1. BaSrTi2O6 in Fm-3m, -0.75% biaxial strain in the (111) plane: MACE-MPA-0 (machine-learned potential) mean atomic volume 12.6 Å³ per atom
2. Mg3PSb in P3m1, trigonal, P = 6 GPa: GGA-PBEsol mean atomic volume 20.4 Å³ per atom
3. EuAl4 in I4/mmm, tetragonal: GGA-PBE mean atomic volume 21.1 Å³ per atom
4. SiS2 (silicon disulfide) in Pa-3, cubic: LDA mean atomic volume 15.2 Å³ per atom [measured: SiS2 (I-42d): volume = 21.34 Å³/atom (diffraction)]
5. GeC (germanium carbide) in Cm, monoclinic, +2.4% [010] uniaxial strain: GFN1-xTB (tight binding) mean atomic volume 12.9 Å³ per atom
6. BaSrRu2O6 in Imm2, orthorhombic: GGA-PBEsol mean atomic volume 12.4 Å³ per atom
7. ZrVO4 in Pmc21, orthorhombic, FM state: GGA-PBEsol mean atomic volume 17.4 Å³ per atom
8. WMoSe3Te in P3m1, trigonal: PBE+D3(BJ) mean atomic volume 20.8 Å³ per atom
9. CoPd3Si4 in Pm, -2.4% biaxial strain in the (001) plane: GGA-PBEsol mean atomic volume 13.4 Å³ per atom
10. Mo2S3Te in P3m1, +1.5% uniaxial strain along [0001]: PET-OMAD-S+D3(BJ) (machine-learned potential) mean atomic volume 17.9 Å³ per atom
11. Al4PAs3 in Pmm2, +2.25% biaxial strain in the (001) plane: PET-MAD-S 1.6+D3(BJ) (machine-learned potential) mean atomic volume 22.5 Å³ per atom
12. ordered Hf0.5Ti0.5Si2 in Amm2, orthorhombic, biaxially strained by +1.5% in the (001) plane: GGA-PBE mean atomic volume 15.7 Å³ per atom
13. ordered Mg0.25Zn0.75S in P3m1, trigonal: GGA-PBEsol mean atomic volume 20.0 Å³ per atom
14. Sr2HfSnO6 in P4/mcc, tetragonal: MACE-MPA-0 (machine-learned potential) mean atomic volume 13.8 Å³ per atom
15. MgGeN2 (magnesium germanium nitride) in R-3m, rhombohedral: vdW-DF-C09 mean atomic volume 9.8 Å³ per atom
16. Sr3MnNiO6 in C2/c, monoclinic: PBE+U mean atomic volume 13.5 Å³ per atom
17. MnFeCo6 in P4/mmm, tetragonal: MEAM (force field) mean atomic volume 11.2 Å³ per atom
18. Ti2MoIrSi4 in Pm, monoclinic: PET-MAD-S 1.6 (machine-learned potential) mean atomic volume 14.3 Å³ per atom
19. Pt2Ni2GeSi3 in Pm, +1% uniaxial strain along [010]: GGA-PBEsol mean atomic volume 13.7 Å³ per atom
20. Mg3Zn2CdS3Se3 in P31m, trigonal: r²SCAN mean atomic volume 23.7 Å³ per atom
21. Hf3Nb2O10 in I4/mmm, tetragonal, biaxially strained by +2.4% in the (001) plane: GGA-PBEsol mean atomic volume 10.7 Å³ per atom
22. ordered Si0.5Sn0.5 in R3m, rhombohedral: PET-OMat-S (machine-learned potential) mean atomic volume 28.0 Å³ per atom
23. AgAuS in Cmcm, orthorhombic: GGA-PBEsol mean atomic volume 20.0 Å³ per atom
24. Cd5ZnSe6 in R3: GGA-PBE mean atomic volume 28.6 Å³ per atom
25. Co2Al13Cd in Amm2, orthorhombic, biaxially strained by -0.5% in the (001) plane: GGA-PBE mean atomic volume 16.5 Å³ per atom
26. CsKO in F-43m, cubic: GGA-PBE mean atomic volume 27.3 Å³ per atom
27. ZrTe2 (zirconium ditelluride) in P-3m1, trigonal: PBE+D3(BJ) (remark: doubtful) mean atomic volume 28.4 Å³ per atom
28. Co6AgNi in P-6m2: r²SCAN mean atomic volume 11.5 Å³ per atom
29. Fe6PtPd in P4/mmm, tetragonal: EAM (force field) mean atomic volume 12.3 Å³ per atom
30. KLiTe in P4/nmm, tetragonal, biaxially strained by -1.5% in the (001) plane: PET-OMAD-S (machine-learned potential) mean atomic volume 28.6 Å³ per atom [measured: unstrained KLiTe (P4/nmm): volume = 30.12 Å³/atom (diffraction)]
31. LuScO3 in P2/m: GGA-PBE mean atomic volume 12.0 Å³ per atom
32. ZrTaWSi6 in P2, monoclinic: r²SCAN mean atomic volume 14.7 Å³ per atom